Simulation summary

RbAg2YCl6 [R-3]
functional: LDA (VWN)
calculated Eg^dir: 2.934 eV

LaCN2I [P21/m]
functional: hybrid DFT (HSE06)
calculated Eg^dir: 3.174 eV

GaAl5PAs5 [P3m1], under biaxial strain of +1.2% in the (0001) plane
functional: evGW0@r2SCAN
calculated Eg^dir: 2.249 eV

InGa2P2As [I-4m2], at 0.5 GPa
functional: PBEsol+D3
calculated Eg^dir: 0.742 eV

CaAg2GeS4 [I222], +1.5% uniaxial strain along [100]
functional: DD-RSH-CAM
calculated Eg^dir: 2.288 eV

Cu2Te [P63/mmc]
functional: HSEsol
calculated Eg^dir: 0.224 eV

Li2ScGaSe4 [I-4]
functional: DD-r2SCANH
calculated Eg^dir: 4.051 eV

Rb2ZnGeSe4 [I-42m], -3% biaxial strain in the (100) plane, other dimensions held
functional: hybrid DFT (HSE06)
calculated Eg^dir: 3.064 eV

zinc-blende BeS [F-43m], at 4.5 GPa
functional: DFT (r2SCAN)
calculated Eg^dir: 6.205 eV

Al4N3P [I-42m]
functional: DFT (LDA)
calculated Eg^dir: 1.248 eV

ScGaAl2N4 [Pm], at 8 GPa
functional: DSH
calculated Eg^dir: 5.064 eV

MgCd3S4 [P-43m]
functional: DD-r2SCANH
calculated Eg^dir: 3.325 eV

HfZrTiS6 [P3m1]
functional: HISS
calculated Eg^dir: 1.652 eV

ZnCd4S2Se3 [R3m], under biaxial strain of +1% in the (0001) plane
functional: r2SCAN+rVV10
calculated Eg^dir: 1.045 eV

ordered Sn0.75Ge0.25O2 [P-4m2]
functional: DFT (LDA)
calculated Eg^dir: 1.666 eV

KAgTe [P-6m2]
functional: DFT (r2SCAN)
calculated Eg^dir: 0.880 eV

Rb2InBiIBr5 [P1]
functional: hybrid DFT (HSE06)
calculated Eg^dir: 1.537 eV

Tl2SnMg2Te4 [C2/m]
functional: DFT (r2SCAN)
calculated Eg^dir: 1.414 eV

InAlB2N4 [Pm]
functional: hybrid DFT (HSE06)
calculated Eg^dir: 3.502 eV

WMoS3Se [P3m1], under uniaxial strain of +3.6% in the [0001] direction
functional: HSE06+D3(BJ)
calculated Eg^dir: 1.469 eV

CdInAsS [R3m], +1.5% strain along [0001], no Poisson relaxation
functional: hybrid DFT (HSE06)
calculated Eg^dir: 0.778 eV
strain-induced change in total energy: 1.699 meV per atom
axial stress under uniaxial loading (tensile positive): 1.530 GPa

3R-WS2 [R3m], under uniaxial strain of +2.4% in the [11-20] direction
functional: DFT (LDA)
calculated Eg^dir: 1.832 eV
measured: unstrained WS2 (3R, R3m): smallest direct gap = 2.06 eV (77 K, A exciton transition energy, exciton binding not added)

YInSe2 [R-3m]
functional: WC
calculated Eg^dir: 1.298 eV

Sr2SSe [R-3m]
functional: DD-r2SCANH
calculated Eg^dir: 4.415 eV

Na2ZnSnCl6 [R3], using the Na2CdSnCl6 cell parameters
functional: DFT-PBEsol
calculated Eg^dir: 2.960 eV

Cs2FeCdC6N6 [Fm-3m]
functional: DFT-PBEsol
calculated Eg^dir: 4.335 eV

Rb2PbSb2 [Ibam], using the Cs2PbSb2 cell parameters
functional: HISS
calculated Eg^dir: 1.099 eV

B2PAs [P-4m2], at 4 GPa
functional: DSH
calculated Eg^dir: 1.981 eV

Sr2V2O7 [C2/m], using the Ba2V2O7 cell parameters
functional: hybrid DFT (HSE06)
calculated Eg^dir: 4.954 eV
measured: unstrained Sr2V2O7 (P-1): band gap = 2.97 eV (powder, UV-visible absorption edge)

MgSnS2 [P3m1]
functional: BEEF-vdW
calculated Eg^dir: 1.780 eV

MgHgTe2 [Pmn21]
functional: HISS
calculated Eg^dir: 1.578 eV

RbHg2InSe4 [I222]
functional: DFT (r2SCAN)
calculated Eg^dir: 1.867 eV